In experiments on HgF2 (Fm-3m), a = 5.54 Å (fluorite type). Calculations on fluorite-type mercuric fluoride with GGA-PBE yield a density ρ of 8.782 g/cm3, an average distance from each atom to its closest neighbor of 2.447 Å, a cell parameter a of 5.651 Å and an average of the 8 shortest interatomic distances from the Hg site of 2.447 Å.
With r2SCAN meta-GGA, we obtain for Y₃GaN₄ (space group R3̄m) a density ρ of 6.117 g/cm3, an average distance from each atom to its closest neighbor of 2.353 Å, a cell parameter a of 3.383 Å, a unit cell dimension c of 32.24 Å and an average of the 6 shortest interatomic distances from the Ga site of 2.267 Å.
When AuGa2 (Fm-3m) is measured, a = 6.075 Å (fluorite type). Calculations on AuGa2 (space group Fm-3m) with GGA-PBEsol yield a density ρ of 9.848 g/cm3, an average distance from each atom to its closest neighbor of 2.641 Å, a cell parameter a of 6.099 Å and an average of the 4 shortest interatomic distances from the Ga site of 2.641 Å.
With r2SCAN meta-GGA, we obtain for Hf₂TiNbN₄ (space group Imma) (Imma ordering, 46% unlike pairs) a density ρ of 10.57 g/cm3, an average distance from each atom to its closest neighbor of 2.203 Å, a cell parameter a of 6.251 Å, a b lattice parameter of 6.280 Å and a unit cell dimension c of 8.864 Å.
Calculations on Cs2Zn3N2Se (space group P6/mmm) with GGA-PBE yield a density ρ of 3.820 g/cm3, an average distance from each atom to its closest neighbor of 2.490 Å, a cell parameter a of 6.335 Å, a unit cell dimension c of 7.115 Å and an average of the 6 shortest interatomic distances from the Se site of 3.658 Å.
Experiment gives TaSi2 (hexagonal, P6222) a density of 9.14 g/cm³ (theoretical density). Calculations on tantalum disilicide (space group Fddd) with GGA-PBE yield a density ρ of 8.881 g/cm3, an average distance from each atom to its closest neighbor of 2.548 Å, a cell parameter a of 4.800 Å, a b lattice parameter of 8.532 Å, a unit cell dimension c of 8.661 Å and an average of the 10 shortest interatomic distances from the Ta site of 2.732 Å.
With GGA-PBEsol, we obtain for Be₄TiV (space group F4̄3m) ((110) in-plane biaxial strain of +1.6%) a density ρ of 3.539 g/cm3, an average distance from each atom to its closest neighbor of 2.340 Å, a distance from vanadium to the closest atom in its first coordination shell of 2.597 Å, a d_max from V to its first coordination shell of 2.768 Å and a relative change in the (110) interplanar spacing of -0.759 %.
When ZrO2 (P42/nmc) is measured, the density is 6.1 g/cm³ (tetragonal, theoretical density) and a = 3.592, c = 5.179 Å (diffraction). With DFT-LDA, we obtain for t-zirconia a density ρ of 6.304 g/cm3, an average distance from each atom to its closest neighbor of 2.075 Å, a cell parameter a of 3.563 Å, a unit cell dimension c of 5.114 Å and an average of the 8 shortest interatomic distances from the Zr site of 2.200 Å.
In experiments on unstrained Au (native gold, Fm-3m), the density is 19.3 g/cm³. Calculations on gold (uniaxial strain ε = +1.6% along [001]) with GGA-PBEsol yield a density ρ of 19.21 g/cm3, an average distance from each atom to its closest neighbor of 2.865 Å, a distance from gold to the closest atom in its first coordination shell of 2.865 Å, a d_max from Au to its first coordination shell of 2.899 Å and a ⟨ε_⊥⟩ of -0.731 %.
With GGA-PBEsol, we obtain for La₂NiSnO₆ (space group P4/mmm) a density ρ of 7.353 g/cm3, an average distance from each atom to its closest neighbor of 2.100 Å, a cell parameter a of 3.941 Å, a unit cell dimension c of 8.013 Å and an average of the 6 shortest interatomic distances from the Sn site of 1.993 Å.
When PbSnO3 (phase not stated) is measured, the density is 8.1 g/cm³. Calculations on lead metastannate (space group R3m) with GGA-PBE yield a density ρ of 8.614 g/cm3, an average distance from each atom to its closest neighbor of 2.137 Å, a cell parameter a of 5.865 Å, a unit cell dimension c of 7.258 Å and an average of the 6 shortest interatomic distances from the Sn site of 2.092 Å.
With GGA-PBE, we obtain for CsK₃Cl₄ (space group Pm3̄m) ((001) in-plane biaxial strain of +1.6%) a density ρ of 2.190 g/cm3, an average distance from each atom to its closest neighbor of 3.289 Å, a distance from chlorine to the closest atom in its first coordination shell of 3.289 Å, a d_max from Cl to its first coordination shell of 3.360 Å and a relative change in the (001) interplanar spacing of -0.548 %.